crystal  symmetry  method  volume [Å³/atom]  expt.
wurtzite HgS  -  r²SCAN  26  HgS (F-43m): volume 25.05 Å³/atom (diffraction)
wurtzite CdS  -  r²SCAN  25  volume 25.12 Å³/atom (diffraction)
zinc-blende CdTe  F-43m  r²SCAN  35  volume 34.01 Å³/atom (diffraction)
Zr₂Co₂BiSb  P-4m2  PBE  19  -
Cd₄Zn₂TeS₅  C2  r²SCAN  25  -
Cd₂HgCl₆  C2/m  LDA  24  -
Nowotny–Juza LiCdAs  -  PET-OMAD-S (machine-learned potential)  20  -
K₂PdCl₄  P4/mmm  PET-OMAD-S (machine-learned potential)  29  volume 28.77 Å³/atom (diffraction)
SnPtS₄  P2/m  rev-vdW-DF2  21  -
β-Ge₃N₄  -  PBEsol  13  -
Cs₂Pb₂Br₃Cl₃  Fmmm  PET-OMAD-S+D3(BJ) (machine-learned potential)  37  -
Ti₂SnO₆  C222  SevenNet-l3i5 (machine-learned potential)  22  -